1. CsAu3S2 (space group P-3m1): SCAN formation energy from the elements -0.61 eV/atom
2. NaLi2Sb (space group Fm-3m): PBEsol formation energy from the elements -0.59 eV/atom
3. Al4PN3 (space group R3m): LDA (remark: doubtful: it includes the strain energy of another functional's geometry) formation energy from the elements -1.23 eV/atom
4. AuPd2Sn (space group P-6m2): PBE formation energy from the elements -0.13 eV/atom
5. Al3PAs2 (space group I-4m2): r2SCAN (remark: doubtful: it includes the strain energy of another functional's geometry) formation energy from the elements -0.67 eV/atom
6. HfTi2CN2 (space group P3m1): PBE formation energy from the elements -1.46 eV/atom
7. BGaP2 (space group R3m): LDA (remark: doubtful: it includes the strain energy of another functional's geometry) formation energy from the elements -0.14 eV/atom
8. HfZrC2 (space group P4/mmm): revPBE formation energy from the elements -0.95 eV/atom
9. zinc selenide (ZnSe) (space group Fm-3m): r²SCAN+D3(BJ) formation energy from the elements -0.54 eV/atom [measured: ZnSe (F-43m): formation enthalpy -163 kJ/mol (298 K)]
10. InB3N4 (space group P-43m): PBEsol formation energy from the elements -0.35 eV/atom
11. TiTaSi2 (space group R-3m): PBEsol formation energy from the elements -0.31 eV/atom
12. TiSiC2 (space group P3m1): r2SCAN formation energy from the elements -0.26 eV/atom
13. Sn3STe2 (space group P-3m1): PBEsol formation energy from the elements -0.33 eV/atom
14. ordered InP0.5Sb0.5 (space group P3m1): PBE formation energy from the elements -0.11 eV/atom
15. V3W (space group Fm-3m): PET-OMAD-S (machine-learned potential) formation energy from the elements -0.05 eV/atom
16. wurtzite cadmium selenide: r2SCAN (remark: doubtful: it includes the strain energy of another functional's geometry) formation energy from the elements -0.75 eV/atom [measured: formation enthalpy -32.6 kcal/mol (300 K)]
17. Li2Zn2AsP (space group P-4m2), 2 + 2 superlattice: LDA formation energy from the elements -0.54 eV/atom
18. TiTaNb2 (space group Fm-3m): r2SCAN formation energy from the elements 0.05 eV/atom
19. WMoGe2Si2 (space group P4/mmm): optB88-vdW formation energy from the elements -0.06 eV/atom
20. ScInAlN3 (space group P3m1): SevenNet-0 (machine-learned potential) formation energy from the elements -0.86 eV/atom
21. BeZnSeTe (space group P3m1): PBEsol formation energy from the elements -0.52 eV/atom
22. TaW2MoC4 (space group Pmm2): PBE formation energy from the elements -0.21 eV/atom
23. AlBNP (space group P3m1): PET-OMAD-S (machine-learned potential) formation energy from the elements -0.80 eV/atom
24. L12 PdCu3: PET-OMAD-S (machine-learned potential) formation energy from the elements -0.10 eV/atom
25. CoNiSi4 (space group P4/mmm): r2SCAN formation energy from the elements -0.43 eV/atom
26. InAuAgSn (space group P3m1): PET-MAD-S 1.6 (machine-learned potential) formation energy from the elements -0.09 eV/atom
27. B2 TiRu: r2SCAN formation energy from the elements -0.85 eV/atom [measured: formation enthalpy -0.7981 eV/atom (calorimetry)]
28. Ga3PAs2 (space group I-4m2): MACE-MPA-0 (machine-learned potential) formation energy from the elements -0.37 eV/atom
29. NbV (space group Pm-3m): PET-OMat-S (machine-learned potential) formation energy from the elements 0.06 eV/atom
30. ZrPtGe (space group F-43m): MACE-MPA-0 (machine-learned potential) formation energy from the elements -1.00 eV/atom
31. WMoGe (space group P3m1): r2SCAN formation energy from the elements 0.40 eV/atom
32. ZrMoN (space group P3m1): r2SCAN formation energy from the elements -0.81 eV/atom